* Pb4O3Br2 [Ccce]: HSE06+D3 calculated minimum direct energy gap 2.24 eV, calculated E_gap with SO coupling 2.14 eV, theoretical density 8.35 g cm⁻³, signed distance to the hull of all other phases (positive above) 13 meV/atom
* Sr3TeO6 [P21/c]: r2SCANh calculated minimum direct energy gap 5.25 eV, theoretical density 5.46 g cm⁻³, signed distance to the hull of all other phases (positive above) 6 meV/atom
* LiMgOF [P4/mmm]: HSE06 calculated minimum direct energy gap 7.26 eV
* titanite-type CaSi2O5 [C2/c]: HSE06 calculated minimum direct energy gap 7.19 eV
* Ag2MoO4 [Fd-3m]: HSE06 calculated minimum direct energy gap 3.60 eV [measured: optical gap 3.38 eV (the highest of five samples, the lowest being 3.30 eV, at an unstated temperature, by diffuse reflectance, on a powder)]
* LiSiO(OH)3 [Pc]: HSE06 calculated minimum direct energy gap 7.23 eV
* Ag2Mg2AlV3O12 [Cc]: PBEsol calculated minimum direct energy gap 2.04 eV
* LaBiMnO6 [P-31c]: HSE06 calculated minimum direct energy gap 3.68 eV